DFT results

Fe3Co3PdNi5 in Pmm2, at 12 GPa; PBEsol; volume 10.6 Å³/atom
SrIn in P63/mmc, No. 194; r2SCAN; volume 41.8 Å³/atom
MgPbSnS3 in P3m1, No. 156; r2SCAN; volume 23.0 Å³/atom
PdTe5 in C2/m, -1% biaxial strain in the (001) plane; PBEsol (remark: doubtful: it relaxed to a cell whose proportions differ from the given one's by over 8%); volume 27.2 Å³/atom
CaBeAsH in P3m1; HSE06; volume 14.5 Å³/atom
Zr4ZnC2Bi in P-6m2, No. 187, +2% (10-10) biaxial strain; PBEsol; volume 17.8 Å³/atom
Ca3Ti2O7 in Cmc21, No. 36, at p = 20 GPa; rigid-ion Morse (force field); volume 10.9 Å³/atom
TiMnCo2 in P4/mmm, No. 123; PBEsol; volume 11.9 Å³/atom
Pt3SiGe4 in Pm, No. 6; r²SCAN+rVV10; volume 17.6 Å³/atom
LuScSi in I4/mmm, No. 139, -3% (001) biaxial strain; r2SCAN; volume 20.7 Å³/atom
ordered Mg0.4Zn0.6S in Imm2, No. 44, uniaxial strain ε = -1% along [010]; r2SCAN; volume 20.6 Å³/atom
Au2HgSiSe4 in I-42m; vdW-DF2; volume 29.4 Å³/atom
Pb3O4 in Pbam, -0.5% uniaxial strain along [100]; r2SCAN; volume 17.0 Å³/atom; vs experimental value: unstrained Pb3O4 (P42/mbc): volume 18.20 Å³/atom (293 K, diffraction)
InY2Al4N7 in R3m, No. 160; PET-MAD-S 1.6 (machine-learned potential); volume 13.2 Å³/atom
B1 yttrium monosulfide; HSE06; volume 20.9 Å³/atom; vs experimental value: volume 20.65 Å³/atom (diffraction)
La8P3NS3 in R-3m, No. 166, -1% (10-10) biaxial strain; PET-OMat-S (machine-learned potential); volume 26.9 Å³/atom